DFT results

According to PET-OMat-S (machine-learned potential), RuCo2Ni2Si10 in R3m has a minimum optical phonon frequency ω_min at the Γ point (imaginary modes negative) of 58.45 cm⁻¹.
According to LDA, OsMnCrZr in No. 119 (remark: doubtful) has a total magnetic moment per atom of 0.20 Bohr magnetons per atom.
According to PET-OMat-S (machine-learned potential), Li3Bi in P63/mmc (-0.8% uniaxial strain along [0001]) has a V/N of 21.1 Å^3/atom.
At the GGA-PBEsol level, Li2MgC2O6 in R-3 (remark: without LO-TO splitting) shows a highest optical phonon frequency at Γ of 1432 cm⁻¹.
According to GGA-PBE, orthorhombic lanthanum scandate in No. 62 ((001) plane strained biaxially by +2.4%) has a unit cell dimension a of 5.978 angstrom, a cell parameter along the b axis of 8.341 angstrom, a c of 5.591 angstrom, a mass per unit volume of 5.524 g/cc, a mean NN distance of 2.182 angstrom and a shortest La nearest-neighbour distance of 2.388 angstrom. In the lab, LaScO3 (Pnma) shows a = 5.791, b = 8.095, c = 5.68 Å (diffraction, on the paper's own axes). In the lab, unstrained LaScO3 (perovskite, Pnma) shows a density of 5.786 g/cm³ (from unit-cell volume).
At the GGA-PBE level, AlGa5As6 in No. 146 ((0001) plane strained biaxially by +1.2%) (remark: doubtful: the gap is so narrow that the bands may be inverted) shows a conduction-band effective mass of 0.02 mₑ.
According to r²SCAN, rock-salt tantalum carbide in No. 225 has an average DOS within approximately ±0.2 eV of the Fermi level of 0.305 states/eV per atom and a mean carrier speed at the Fermi energy of 9.961 10⁵ m/s.
According to HSE, cubic rubidium cadmium chloride has a computed energy band gap of 2.72 eV.
According to PBE0@PBE, PbGe3Si2N8 in Pm (-3.6% uniaxial strain along [010]) has a computed energy band gap of 2.88 eV.
According to LDA, LaCrGe3 in P63/mmc (spins ferromagnetic) (remark: doubtful: it includes the strain energy of another functional's geometry) has a ΔE_f of -0.48 eV/atom.
According to PET-OMat-S (machine-learned potential), MgCe in No. 221 (ε_[001] = +2.4%, uniaxial) has a V/N of 28.1 Å^3/atom. When unstrained MgCe (Pm-3m) is measured, the volume is 29.61 Å³/atom (diffraction).
According to GGA-PBEsol, Zn5S3Se2 in R3m has a conduction-band effective mass of 0.14 mₑ.
According to MACE-MPA-0 (machine-learned potential), FeCrSeTe in No. 156 has a V/N of 19.4 Å^3/atom.
According to PBE+D3(BJ), a freestanding sheet of ordered GaSe0.5S0.5 (-2% equibiaxial in-plane strain) has a computed energy band gap of 2.26 eV.
According to GLLB-SC, ordered Zn0.5Cd0.5Te in No. 115 (under 4.5 GPa pressure) has a computed energy band gap of 1.87 eV.
According to vdW-DF2, As2I2F11 in No. 5 has a computed energy band gap of 0.00 eV.